ordered MoAs₀.₅P₀.₅ in #187, neutral antisite Mo on the As sublattice, 36-atom supercell, elemental reference states by DFT (r2SCAN) => formation energy 3.84 eV
UHg2 in P6/mmm, (11-20) surface, 10.1 Å film by DFT (r2SCAN) => density of states within about 0.2 eV of the Fermi level 0.909 states/eV per atom, spin polarisation near the Fermi level 11.17 %, largest spin moment on one atom 3.157 μB
Pt₂Te in #194, (101̄1) surface plane, 12.6 Å thick film by DFT-PBEsol => work function 4.99 eV
A15 InNb₃ by hybrid DFT (HSE06) => calculated band gap 0.00 eV; vs lab value: band gap = 0 eV (a metal, no gap)
Pd₃YS₄ in #223, substitutional Br on the S site, sublattice concentration 1/16 by DFT-PBEsol => density of states within about 0.4 eV of the Fermi level 0.303 states/eV per atom
GaMn₂Mo in #225 by DFT-PBEsol => magnetic moment 0.25 μB per atom
TaMo3Se6Te2 in Cm by rev-vdW-DF2 (remark: doubtful: it includes the strain energy of another functional's geometry) => formation energy -0.54 eV per atom
Dion–Jacobson Nb₃Ba₂CsO₁₀, neutral O monovacancy (site 4 of 4), 32-atom host supercell by SOGGA11 (remark: doubtful: the moment doesn't fit the electron count, so bands are partly filled on this k-mesh) => calculated widest gap near the Fermi level 1.830 eV, calculated gap between filled and empty levels 0.000 eV; vs lab value: undoped Nb3Ba2CsO10 (P4/mmm): band gap = 3.25 eV (powder, diffuse reflectance)
VNb₂HfC₄ in #139, neutral Hf monovacancy, 32-atom host supercell by DFT (r2SCAN) => mean outward shift of the defect site's first shell of neighbours 0.012 Å, largest shift of a host atom 0.113 Å
AlZnCo₂Ir₂Ti₂ in #115 by DFT-PBEsol => density of states within about 0.4 eV of the Fermi level 0.459 states/eV per atom, spin polarisation near the Fermi level 38.47 %, largest spin moment on one atom 0.559 μB
Cu₃PtAg₄ in #12 by DFT-PBEsol => formation energy 0.06 eV per atom
Zr₂N₂Se in #194, substitutional Si on the N site, sublattice concentration 1/16 by DD-r2SCANH (remark: doubtful) => net spin moment of the cell 1 μB